How well do first-principles methods describe BaCdS2 (Pnma)?

Volume
- experiment: 26.38 Å³/atom (diffraction)
- calculated, DFT-PBEsol: 25.66 Å³/atom
- calculated, DFT (r2SCAN): 27.31 Å³/atom
- calculated, DFT (LDA): 25.08 Å³/atom
- calculated, HSEsol: 26.26 Å³/atom
- calculated, DFT-PBE: 27.76 Å³/atom
- calculated, r²SCAN+rVV10: 26.31 Å³/atom
- calculated, PET-OMat-S+D3(BJ) (machine-learned potential): 26.41 Å³/atom
- calculated, r²SCANh: 27.29 Å³/atom
- calculated, HSE06+D3: 25.38 Å³/atom